First-principles data

Calculations on tetragonal SrZrO3 [I4/mcm] (+2.4% biaxial strain in the (001) plane) with DFT (PBEsol) yield a volume of 14 Å³/atom. Experiment gives unstrained SrZrO3 (Pnma) a volume of 13.79 Å³/atom (diffraction).

With SCAN, we obtain for a sheet of GeBi2S4 (on the lattice of GeBi2Se4) a density of states within about 0.2 eV of the Fermi level of 0.219 states/eV per atom.

With PET-OMat-S (machine-learned potential), we obtain for HfC [Fm3̄m] (on the lattice of TiC) a shear modulus (Hill average) of 297.2 GPa, a Young's modulus (Hill average) of 749.0 GPa, an elastic constant C11 of 1150 GPa, an elastic constant C12 of 206.2 GPa, an elastic constant C44 of 216.1 GPa and a Poisson's ratio (Hill average) of 0.260. In experiments on unstrained HfC (rock salt, Fm-3m), the shear modulus is 179 GPa, the Young's modulus is 424 GPa and the Poisson's ratio is 0.17.

Calculations on gamma′-AlNi₃ (+1.6% uniaxial strain along [001]) with DFT (PBEsol) yield a volume of 11 Å³/atom.